DFT results

PBE gives a free-standing 2D crystal of ZnBi2Te4 [R-3m, #166] (2 layers) an IP of 4.77 eV.
SevenNet-0 (machine-learned potential) gives a neutral vacant In site (Va_In) in calcite-type InBO3 [R-3c, #167] (40-atom cell, from the pure elements) a defect formation enthalpy ΔHf of 8.87 eV.
LDA gives the (100) surface plane of Y2Sc2InN5 [C2/m, #12] (9.4 Å film) an avg. NN distance rNN of 2.129 Å, a z_max − z_min of the slab's atomic positions of 8.120 Å and a minimum interatomic distance of 1.990 Å.
mBJ predicts that Sn substituting for Al (next to 3 As and 1 Sb) in Al2AsSb [R3m] (1 in 14) (remark: doubtful) has a calculated largest energy gap near the Fermi level of 0.516 eV.
SevenNet-0 (machine-learned potential) gives La2BiAlO6 [R-3] a Debye temperature ΘD from the average sound velocity of 296.5 K.
LDA gives a C-on-N substitution (C_N) in Ge3N4 [I-43d, #220] (3.12% C) a total magnetization of the cell of 1 Bohr magnetons and a highest spin magnetic moment among all atomic sites of 0.229 Bohr magnetons.
PET-MAD-S 1.6 (machine-learned potential) gives TaC [Immm] an atomic volume of 11.1 Å³/atom. As measured, TaC (Fm-3m) has a volume of 11.04 Å³/atom (diffraction).
revPBE predicts that the (10-10) surface of wurtzite CdTe [P63mc] (16.2 Å film) (remark: doubtful: it includes the strain energy of another functional's geometry) has a surface formation energy of 0.12 J/m².